Computed values

Compound; Space group; Method; Result; measured
Ba3NiRu2O9; P63/mmc; r2SCAN+U and PBEsol+U; "ε_inf 6.45; ionic contribution to the dielectric constant 12.7; refractive index n 2.54; linear birefringence 0.321; normal-incidence reflectivity from ε∞ 0.189; electronic polarizability 31.3 Å³ per formula unit"; -
Na2ZnSi2O6; Fdd2; r2SCAN meta-GGA; mean atomic volume 12.8 Å^3/atom; volume = 12.87 Å³/atom (diffraction)